Calculated properties

ordered Zr0.5Ti0.5CoSb [P-4m2]
functional: DFT-PBEsol
directional harmonic mean hole mass ⟨1/mh*⟩⁻¹: 1.169 m_0
G_Hill: 82.13 GPa
E_VRH: 208.8 GPa
C11: 259.7 GPa
C12: 113.3 GPa

niningerite (MgS)
functional: GW (G₀W₀@PBE)
calculated minimum direct band gap: 5.258 eV

TlBiSeTe [R3m]
functional: DFT-r2SCAN
calculated E_gap: 0.6 eV

cubic NbAgO3, with the lattice vectors of NaNbO3
functional: mBJ
calculated minimum direct band gap: 1.681 eV
lab value: NbAgO3 (Pbcm): optical gap = 2.8 eV (roughly, at an unstated temperature, by optical absorption, on a polycrystal)

NbBiCa2O6 [Amm2]
functional: DFT-PBE
G_Hill: 13.22 GPa
E_VRH: 36.21 GPa
Poisson's ratio (Hill): 0.369
vL (polycrystal): 4.180 km/s
transverse sound velocity vt of the polycrystalline aggregate: 1.904 km/s

YLuSe2F2 [R-3m], -0.8% biaxial strain in the (0001) plane
functional: MACE-MPA-0 (machine-learned potential)
atomic volume: 21 Å^3/atom

Al2TiCo [P4/mmm]
functional: DFT-PBE
net magnetization: 0.0 μ_B/atom

Pd2RhFe [Fm-3m], with the lattice vectors of FeCoPd2
functional: DFT-PBEsol
⟨dNN⟩: 2.580 Å
mean distance between the rhodium site and the 8 closest atoms: 2.580 Å

RuPBr [P-6m2], 1 GPa
functional: rVV10
relative change in volume ΔV/V0: -6.029 %

ordered Cd0.5Zn0.5SiO3 [R3], (0001) plane strained biaxially by +1.5%
functional: DFT-r2SCAN
remark: doubtful
directional harmonic mean hole mass ⟨1/mh*⟩⁻¹: 2.232 m_0

Ta3VS10 [Amm2]
functional: DFT-PBEsol
remark: doubtful
directional harmonic mean hole mass ⟨1/mh*⟩⁻¹: 0.726 m_0

alpha-AlLi3H6, +3% strain applied along the [0001] axis
functional: PBE+D3(BJ)
calculated E_gap: 3.5 eV